First-principles data

WC gives Hf1 V1 (Cmmm) (constrained to the TaV lattice) a net magnetization of 0.00 μ_B/atom.
MACE-MPA-0+D3(BJ) (machine-learned potential) gives ordered Sn0.5Si0.5O2 (I4_1md) a lowest Γ-point phonon frequency excluding acoustic modes (imaginary reported as negative) of 121.1 cm⁻¹.
DFT-PBEsol predicts that In1 Si1 (I-4m2) (at 1 GPa) has a lattice constant a of 5.296 Å, a unit-cell parameter c of 2.900 Å, a density ρ of 5.834 g/cm^3, an average distance from each atom to its closest neighbor of 2.745 Å, a minimum first-shell distance around Si of 2.745 Å and a longest Si bond length in the first coordination shell of 2.900 Å.
DFT (LDA) predicts that an atomically thin sheet of ordered W0.5Mo0.5S2 (constrained to the WMoSe4 lattice) has a computed min. direct gap of 1.311 eV.
GW (G0W0 from PBE) predicts that ordered Si0.5Ge0.5 (Pmna) has a computed min. direct gap of 1.018 eV.
PBE+D3(BJ) predicts that ZrSSe (P3m1) has an elastic constant C33 of 47.31 GPa and an elastic constant C44 of 13.30 GPa.
DFT-r2SCAN predicts that Al1 C2 Nb1 (P6_3mc) has an average electron effective mass of 0.36 m₀.
MACE-MPA-0 (machine-learned potential) gives C2 Mg1 Sc2 (P-6m2) (-0.5% equibiaxial strain in (0001)) a mean atomic volume of 15.0 Å³ per atom.
MACE-MPA-0 (machine-learned potential) predicts that Cu4 P10 Pb1 (R3m) has a mean atomic volume of 18.7 Å³ per atom.
DFT-PBEsol predicts that P2 Pd1 (C2/c) (remark: doubtful: the gap is so narrow that the bands may be inverted) has a hole effective mass (harmonic mean over directions) of 0.887 m₀.
SCAN gives As6 Ga1 In5 (P-4m2) a mean atomic volume of 27.3 Å³ per atom.
MACE-MPA-0 (machine-learned potential) predicts that MnTe (I-4m2) (remark: doubtful) has a mean atomic volume of 33.1 Å³ per atom. Experimentally, MnTe (P63/mmc) has a volume of 25.20 Å³/atom (diffraction).
DFT (LDA) gives Ag1 In1 Ti2 (P4mm) (+1% uniaxial strain parallel to [100]) a mean atomic volume of 17.0 Å³ per atom.
DFT-PBEsol predicts that N3 Nb2 Ta1 (R32) (-1% equibiaxial strain in (0001)) has a lattice strain perpendicular to the (0001) planes of 0.378 %.
PET-OMAD-S+D3(BJ) (machine-learned potential) predicts that Hf2 La1 Na1 O6 (P4/mmm) (at 9 GPa) has a mean atomic volume of 12.8 Å³ per atom.
DFT-PBEsol predicts that WNbMo2 (Imm2) has a formation energy per atom of -0.09 eV per atom.
WC predicts that Lu2 Sc2 Si3 (P-6m2) (at 8 GPa) has an electronic density of states near the Fermi level (within about 0.2 eV) of 0.577 states/eV per atom.
DFT-PBEsol gives Ag3 As1 (Pmm2) a formation energy per atom of 0.09 eV per atom.
PBE+D3(BJ) predicts that Ca1 I2 O2 Ti1 (P4mm) (at 2 GPa) has a lattice constant a of 3.656 Å, a unit-cell parameter c of 8.807 Å, a density ρ of 5.271 g/cm^3, an average distance from each atom to its closest neighbor of 2.430 Å and an average of the 4 shortest interatomic distances from the Ti site of 1.965 Å.
DFT-PBEsol gives a sheet of HfTaSe4 (+1% uniaxial strain in its plane, at right angles to a shortest lattice vector) a workfunction of 4.92 eV.
WC predicts that Ir1 Ni1 Ru2 (P3m1) has a mean atomic volume of 13.0 Å³ per atom.
PET-OMat-S (machine-learned potential) gives ordered InP0.5Sb0.5 (P3m1) (P3m1 site ordering, fraction of unlike pairs = 38%) a S-wave velocity of the polycrystalline material of 1.979 km s⁻¹ and an elastic-constant Debye temperature T_D of 208.7 K.
DFT (LDA) predicts that H6 Hg1 Pb2 (I4/mmm) has a mean atomic volume of 11.8 Å³ per atom.
DFT-HSE06 gives S1 Se3 Sn1 Zr1 (P3m1) (+2% equibiaxial strain in (0001)) a computed min. direct gap of 1.666 eV.
PET-OMAD-S (machine-learned potential) predicts that ordered PbS0.5Se0.5 (Pmm2) (remark: without LO-TO splitting) has a highest phonon wavenumber at q = 0 (without LO–TO splitting) of 90 cm⁻¹.
DFT-PBE predicts that Mo2Cr2CN3 (P3m1) (remark: doubtful) has a mean atomic volume of 9.2 Å³ per atom.
LDA (VWN) gives Fe3 Mn1 Ni1 Pt1 (P4mm) (remark: doubtful) a computed VBM–CBM gap of 0.00 eV.
PET-OMAD-S (machine-learned potential) gives Rb2Se (P63/mmc) (at 0.5 GPa) a mean atomic volume of 33.8 Å³ per atom. Experimentally, Rb2Se (Fm-3m) at ambient pressure has a volume of 42.97 Å³/atom (diffraction).
DFT-PBE gives Mn3Co2O5 (R-3m) (-2.25% biaxial strain in the (11-20) plane) an electronic density of states near the Fermi level (within about 0.2 eV) of 0.793 states/eV per atom, a spin polarization near E_F of -13.97 %, a maximum local spin moment of 4.165 μ_B and an energy difference ΔE with respect to the unstrained lattice of 1.555 meV/atom.
PBE+D3(BJ) predicts that CaCl2-type CaBr2 (Pnnm) has an average electron effective mass of 0.81 m₀.
PET-OMAD-S (machine-learned potential) gives HfSi2O6 (C2) (+0.8% biaxial strain in the (001) plane) a mean atomic volume of 15.7 Å³ per atom.
DFT-PBE predicts that β-Si3N4 (+2% uniaxial strain parallel to [11-20]) has an energy difference ΔE with respect to the unstrained lattice of 4.122 meV/atom and a uniaxial stress (tension positive) of 6.323 GPa.